| compound | symmetry | theory | result | experiment |
|---|---|---|---|---|
| orthorhombic YbNiGa$_2$ | Cmcm, orthorhombic | r2SCAN meta-GGA | mean atomic volume 17.1 A^3/atom | - |
| C14H9Cu2N5S2 | P21 | r²SCAN+rVV10 | N–H nearest-neighbor distance 1.02 Å; C–H nearest-neighbor distance 1.08 Å; C–N nearest-neighbor distance 1.17 Å; d$_{NN}$(C–C) 1.38 Å; C–S nearest-neighbor distance 1.64 Å; Cu–N nearest-neighbor distance 1.88 Å | - |
| hexagonal Bi$_2$Ge$_3$O$_9$ | P6$_3$/m, hexagonal | r2SCAN meta-GGA | first-order pressure coefficient of the electronic gap -17.5 meV/GPa; theoretical volume deformation potential of the band gap a$_V$ 0.87 eV; theoretical direct band gap deformation potential ∂E$_g$,dir/∂ln V 0.87 eV; bulk modulus under hydrostatic loading 49.9 GPa | - |
| orthorhombic Mn$_2$FeSn | Imm2, orthorhombic | r2SCAN meta-GGA | total magnetic moment per atom 0.00 Bohr magnetons per atom | Mn2FeSn (alloy, P63/mmc): saturation moment per atom = 1.045 μB (5 K, neutron powder diffraction) |
| triclinic C$_7$H$_{14}$ClN$_{10}$O$_6$Pr | P$\bar{1}$, triclinic | r²SCAN+rVV10 | O–H nearest-neighbor distance 0.98 Å; N–H nearest-neighbor distance 1.02 Å; C–H nearest-neighbor distance 1.08 Å; C–O nearest-neighbor distance 1.25 Å; d$_{NN}$(N–N) 1.28 Å; C–N nearest-neighbor distance 1.33 Å | - |
| Sc3MgCo2 | P4/mmm | r2SCAN meta-GGA | B$_0$ 72 GPa | - |
| orthorhombic La$_2$Pt$_2$Cu | Immm, orthorhombic | r2SCAN meta-GGA | C$_{abs}$/V of a small sphere in water (400–700 nm) 16 μm²/μm³; C$_{abs}$/V of a small sphere in water (700–1350 nm) 6.3 μm²/μm³ | - |
| monoclinic K$_3$NaAu$_2$As$_2$ | Pm, monoclinic | r²SCAN+rVV10 | energy above the convex hull 18 meV/atom; cohesive energy of the solid 2.78 eV per atom; density 5.22 g/cm^3; SOC-corrected formation energy -0.569 eV per atom | - |
| La2Pd6Ga | R-3m | r2SCAN meta-GGA | EFG V$_{zz}$ (La) -1.05 ×10²¹ V/m²; (V$_{xx}$ − V$_{yy}$)/V$_{zz}$ at the La site 0.00; absolute value of the nuclear quadrupole coupling constant of lanthanum 5.25 MHz; highest nuclear quadrupole resonance frequency of lanthanum 1.12 MHz; EFG V$_{zz}$ (Pd) -10.6 ×10²¹ V/m²; (V$_{xx}$ − V$_{yy}$)/V$_{zz}$ at the Pd site 0.87 | - |
| AuCu3-type UGe$_3$ | - | r2SCAN meta-GGA | EFG V$_{zz}$ (Ge) 14.7 ×10²¹ V/m²; (V$_{xx}$ − V$_{yy}$)/V$_{zz}$ at the Ge site 0.05; absolute value of the nuclear quadrupole coupling constant of germanium 69.7 MHz; highest nuclear quadrupole resonance frequency of germanium 11.6 MHz | - |
| orthorhombic YMg$_5$Pt | Cmcm, orthorhombic | r2SCAN meta-GGA | plasma frequency ω$_p$ 4.22 eV; rms band velocity at the Fermi level 6.14 ×10⁵ m/s; ρ$_0$ × λ 18.2 ×10⁻¹⁶ Ω m²; smallest intraband plasma frequency 3.14 eV; largest intraband plasma frequency 5.47 eV; ρλ product along the best axis 11.3 ×10⁻¹⁶ Ω m² | - |
| orthorhombic CaLa$_2$Pd | Pnma, orthorhombic | r2SCAN meta-GGA | La–Pd nearest-neighbor distance 2.95 Å; Ca–Pd nearest-neighbor distance 3.03 Å | - |
| tetragonal VRuRhGe | I$\bar{4}$m2, tetragonal | r2SCAN meta-GGA | total magnetic moment per atom 0.13 Bohr magnetons per atom | - |
| tetragonal ScIrGe | P4/nmm, tetragonal | r2SCAN meta-GGA | unscreened Drude plasma frequency ħω_p 2.57 eV; minimum unscreened plasma energy over polarizations 2.29 eV; lowest bulk plasmon energy 15.85 eV; opaque-surface solar absorptance α$_{sol}$ 52 %; visible light transmittance of a 10 nm film 25 %; hyperbolic bandwidth 0.00 eV | - |
| monoclinic FeTaSe$_4$ | P2/m, monoclinic | HSE06 hybrid DFT | theoretical E$_{gap}$ 0.00 eV | - |
| monoclinic NiSb$_2$F$_8$ | C2/c, monoclinic | r²SCAN+U | occupation n_3d per Ni atom 8.1; DOS-weighted average of E − E$_{VBM}$ over occupied Ni 3d states -2.01 eV; occupation n_5s per Sb atom 1.7; DOS-weighted average of E − E$_{VBM}$ over occupied Sb 5s states -4.81 eV; occupation n_5p per Sb atom 1.1; DOS-weighted average of E − E$_{VBM}$ over occupied Sb 5p states -3.38 eV | - |
| K2MnSe3 | C2/c | r²SCAN+rVV10 | Mn atomic magnetic moment μ(Mn) 3.22 μ_B | - |
| sarcopside-type Co$_3$(PO$_4$)$_2$ | - | r²SCAN+U | mean atoms-in-molecules (AIM) basin volume for Co 9.8 Å^3; mean atoms-in-molecules (AIM) basin volume for P 2.8 Å^3; mean atoms-in-molecules (AIM) basin volume for O 13.8 Å^3 | - |
| orthorhombic Rb$_2$NiMnS$_4$ | Fddd, orthorhombic | r²SCAN+rVV10 | Ni-3d N(E$_F$) per eV per Ni atom 0.56; Mn-3d N(E$_F$) per eV per Mn atom 0.55; S-3p N(E$_F$) per eV per S atom 0.39 | - |
| Co4RuGa5 | P4/mmm | r2SCAN meta-GGA | G-modulus 99.2 GPa; tensile modulus 251 GPa; Poisson's ratio (μ) 0.27; density 9.41 g/cm^3; bulk modulus under hydrostatic loading 179 GPa; A$_U$ 0.22 | - |
| orthorhombic Pb$_3$MnCl$_8$ | C222, orthorhombic | r²SCAN+U+rVV10 | Mn–Cl nearest-neighbor distance 2.54 Å; Pb–Cl nearest-neighbor distance 2.84 Å | - |
| tetragonal Gd$_3$Si$_6$N$_{11}$ | P4bm, tetragonal | r2SCAN meta-GGA | Si–N nearest-neighbor distance 1.68 Å; Gd–N nearest-neighbor distance 2.38 Å | - |
| monoclinic Y$_4$RuAu | C2/c, monoclinic | r2SCAN meta-GGA | EFG V$_{zz}$ (Ru) 15.1 ×10²¹ V/m²; (V$_{xx}$ − V$_{yy}$)/V$_{zz}$ at the Ru site 0.51; absolute value of the nuclear quadrupole coupling constant of ruthenium 168 MHz; highest nuclear quadrupole resonance frequency of ruthenium 48.3 MHz | - |
| monoclinic Cu$_3$SnP$_7$ | P2$_1$/m, monoclinic | r2SCAN meta-GGA | EFG V$_{zz}$ (Sn) -13.6 ×10²¹ V/m²; (V$_{xx}$ − V$_{yy}$)/V$_{zz}$ at the Sn site 0.45 | - |
| tetragonal ZrCoRhSi$_2$ | I$\bar{4}$m2, tetragonal | r2SCAN meta-GGA | N(E$_F$) 0.37 per eV per atom | - |
| RuNiBa$_2$O$_6$ | P6$_3$/mmc | HSE06 hybrid DFT | theoretical E$_{gap}$ 0.00 eV | - |
| monoclinic Nb$_4$OTe$_9$I$_4$ | C2/c, monoclinic | r²SCAN+rVV10 shifted to the HSE06 gap | long-wavelength limit of the optical refractive index n$_∞$ 3.19; electronic contribution to the dielectric constant 10.2; refractive index n (λ = 589 nm) 3.99; Δn(λ → ∞) 0.313; birefringence (λ = 589 nm) 0.948; direct absorption onset at α = 1 μm⁻¹ 1.29 eV | - |
| tetragonal K$_3$TlBr$_4$ | I4/mmm, tetragonal | r²SCAN+rVV10 | first-order pressure coefficient of the electronic gap -139 meV/GPa; theoretical volume deformation potential of the band gap a$_V$ 2.61 eV; theoretical direct band gap deformation potential ∂E$_g$,dir/∂ln V 2.55 eV; bulk modulus under hydrostatic loading 18.8 GPa | - |
| TaV5Pt2 | P-4m2 | r2SCAN meta-GGA | occupation n_5d per Ta atom 4.1; E$_F$-referenced center of mass of the occupied Ta 5d partial DOS -2.70 eV; occupation n_3d per V atom 3.9; E$_F$-referenced center of mass of the occupied V 3d partial DOS -1.73 eV; occupation n_5d per Pt atom 8.7; E$_F$-referenced center of mass of the occupied Pt 5d partial DOS -4.70 eV | - |
| orthorhombic Ca$_2$Co$_2$Ir$_3$B$_4$ | Fmmm, orthorhombic | r2SCAN meta-GGA | G-modulus 109 GPa; tensile modulus 273 GPa; Poisson's ratio (μ) 0.26; density 9.65 g/cm^3; bulk modulus under hydrostatic loading 186 GPa; A$_U$ 0.10 | - |
| Tl2PbTcBr8 | P2/m | r²SCAN+rVV10 | ΔH$_f$ -0.77 eV per atom | - |
| tetragonal LaPt$_2$Ag$_2$ | I4/mmm, tetragonal | r2SCAN meta-GGA | EFG V$_{zz}$ (La) 11.8 ×10²¹ V/m²; (V$_{xx}$ − V$_{yy}$)/V$_{zz}$ at the La site 0.00; absolute value of the nuclear quadrupole coupling constant of lanthanum 58.6 MHz; highest nuclear quadrupole resonance frequency of lanthanum 12.6 MHz; EFG V$_{zz}$ (Ag) 2.36 ×10²¹ V/m²; (V$_{xx}$ − V$_{yy}$)/V$_{zz}$ at the Ag site 0.00 | - |